Simulation summary

When AgAlSiTe4 in I-4 is calculated with hybrid DFT (HSE06), the volume is 31.1 Å³/atom.
We ran r2SCAN+rVV10 on LuYO2I2 in #160 and found that its volume is 22.8 Å³/atom.
We ran r2SCAN+rVV10 on zinc hydroxyphosphate in #2 and found that its volume is 10.6 Å³/atom. In the lab, it shows a volume of 10.82 Å³/atom (diffraction).
When MgNi2H5 in Cmmm is calculated with DFT (r2SCAN), the volume is 7.0 Å³/atom.